Computed values

DFT-HSE06 gives cubic LiF (Fm-3m, No. 225) a theoretical smallest direct band-gap energy E<sub>g</sub>,dir of 11.52 eV, a density ρ of 2.67 g/cc and a decomposition energy ΔE<sub>d</sub> (compound minus competing phases) of -761 meV/atom. In experiments on LiF (Fm-3m), the band gap is 13.7 eV (rock salt, mostly low-temperature values) and the density is 2.6 g/cm³ (single crystal, 293 K). HSE06+D3 predicts that LaBiOSe2 (R-3m) has a theoretical smallest direct band-gap energy E<sub>g</sub>,dir of 1.46 eV and a density ρ of 7.31 g/cc. DFT-HSE06 predicts that hexagonal Rb<sub>2</sub>O<sub>2</sub> (P6<sub>3</sub>/mmc, No. 194) has a theoretical smallest direct band-gap energy E<sub>g</sub>,dir of 4.18 eV. r²SCANh gives cubic Lu<sub>2</sub>MgO<sub>4</sub> (Fd-3m, No. 227) a theoretical smallest direct band-gap energy E<sub>g</sub>,dir of 5.19 eV, a density ρ of 7.71 g/cc and a decomposition energy ΔE<sub>d</sub> (compound minus competing phases) of 141 meV/atom. DFT-HSE06 predicts that cubic BN (F-43m, No. 216) has a theoretical smallest direct band-gap energy E<sub>g</sub>,dir of 10.59 eV. Experiment gives BN (hexagonal (layered), P63/mmc) a smallest direct gap of 6.42 eV (film, 300 K, photocurrent excitation spectroscopy). r²SCAN+rVV10 gives monoclinic Rb<sub>2</sub>Li<sub>4</sub>O<sub>3</sub> (C2/m, No. 12) a theoretical smallest direct band-gap energy E<sub>g</sub>,dir of 2.17 eV. DFT-HSE06 gives rhombohedral COS (R3m, No. 160) a theoretical smallest direct band-gap energy E<sub>g</sub>,dir of 6.08 eV. DFT-HSE06 predicts that monoclinic Cs<sub>2</sub>BiSbSe<sub>4</sub> (P2<sub>1</sub>, No. 4) has a theoretical smallest direct band-gap energy E<sub>g</sub>,dir of 1.97 eV. DFT-r2SCAN gives monoclinic Ba<sub>2</sub>SrPb<sub>2</sub>O<sub>7</sub> (Cm, No. 8) a theoretical smallest direct band-gap energy E<sub>g</sub>,dir of 1.00 eV. DFT-HSE06 predicts that rhombohedral BaCaSe<sub>2</sub> (R-3m, No. 166) has a theoretical smallest direct band-gap energy E<sub>g</sub>,dir of 3.31 eV. r²SCAN0 predicts that monoclinic RbYCl<sub>4</sub> (P2/c, No. 13) has a theoretical smallest direct band-gap energy E<sub>g</sub>,dir of 7.61 eV and a density ρ of 2.54 g/cc. r²SCAN+rVV10 predicts that tetragonal BeF<sub>2</sub> (I-4, No. 82) (no spin) has a theoretical smallest direct band-gap energy E<sub>g</sub>,dir of 8.95 eV. DFT-PBE gives rhombohedral K<sub>2</sub>LiAlF<sub>6</sub> (R-3m, No. 166) a theoretical smallest direct band-gap energy E<sub>g</sub>,dir of 7.22 eV. DFT-HSE06 gives monoclinic PtTeSe (P2<sub>1</sub>, No. 4) a theoretical smallest direct band-gap energy E<sub>g</sub>,dir of 1.69 eV. r²SCAN+U gives monoclinic Cr<sub>2</sub>Te<sub>4</sub>O<sub>11</sub> (P2<sub>1</sub>/c, No. 14) a theoretical smallest direct band-gap energy E<sub>g</sub>,dir of 2.67 eV. DFT-HSE06 gives CsTlCa2F6 (Fm-3m) a theoretical smallest direct band-gap energy E<sub>g</sub>,dir of 6.89 eV, a density ρ of 4.79 g/cc and a decomposition energy ΔE<sub>d</sub> (compound minus competing phases) of 14 meV/atom.